HfMnZn5Zr5 in Imm2 by r2SCAN+rVV10 (remark: doubtful: it includes the strain energy of another functional's geometry) → energy relative to the composition-weighted average of Zr6MnZn5 and Hf6MnZn5 in their Immm forms -1.748 meV per atom
Mo4NbSSe9, neutral missing selenium atom (v_{Se}) (site 2 of 5) in a sheet, 30-atom simulation cell, with respect to the elemental phases by DFT-PBEsol → energy of formation 2.68 eV
In5Ge, (010) film, about 8 Å thick, with Sn for the outermost In by DFT-HSE06 (remark: doubtful) → average DOS within approximately ±0.2 eV of the Fermi level 0.380 states/eV per atom
Zr2Cr3Si in P63/mmc, Mn substituting for Cr, 1 in 18 by DFT-r2SCAN → substitution energy -0.33 eV
Ag4GeSb3Te8 in R-3m by HISS → average DOS within approximately ±0.4 eV of the Fermi level 0.210 states/eV per atom
O4VZr in C2/m, fluorine at the oxygen position (F_{O}) (site 2 of 4), x_F = 4.17% by DFT-r2SCAN → total magnetic moment per cell 7 μB, largest local magnetic moment (spin contribution) 1.570 μB
AlAs6In5 in P31m, (10-10) facet, film 12.7 angstroms in thickness by mTASK → EA 3.29 eV
AgAl4Co2 in R-3m by PBEsol+SOC → calculated band gap Eg 0.00 eV
ordered AgGaS0.5Se1.5 in C2, (100) facet, film 5.4 angstroms in thickness by rev-vdW-DF2 (remark: doubtful: it includes the strain energy of another functional's geometry) → E_surf 0.78 J/m^2
Ir2Si in Fm-3m, (311) facet, film 11.8 angstroms in thickness by DFT-HSE06 (remark: doubtful: it includes the strain energy of another functional's geometry) → E_surf 2.51 J/m^2
Ba2MgAsSb in Cmc21 by PET-MAD-S 1.6 (machine-learned potential) (remark: without LO-TO splitting) → maximum zone-center phonon frequency (no LO-TO splitting) 253 cm⁻¹
Pt7Ag2 in P-31m, (0001) surface, 13.8 Å film by SCAN+rVV10 → work function φ 5.89 eV
B1 CdTe by DFT-r2SCAN → volume 28.2 Å³ per atom; vs measured: CdTe (F-43m): volume = 34.01 Å³/atom (diffraction)
As5Ga6P in C2, (100) facet, film 11.9 angstroms in thickness by PBEsol+D3(BJ) → E_vac − E_VBM 4.99 eV
SbSc in P63/mmc, (11-20) facet, film 4.1 angstroms in thickness by mBEEF → EA 5.07 eV
In3AlP3Sb in Cm, neutral P-on-Al antisite, 32-atom cell by DFT-HSE06 → calculated largest energy gap near the Fermi level 0.376 eV, calculated ε(lowest unoccupied) − ε(highest occupied) 0.376 eV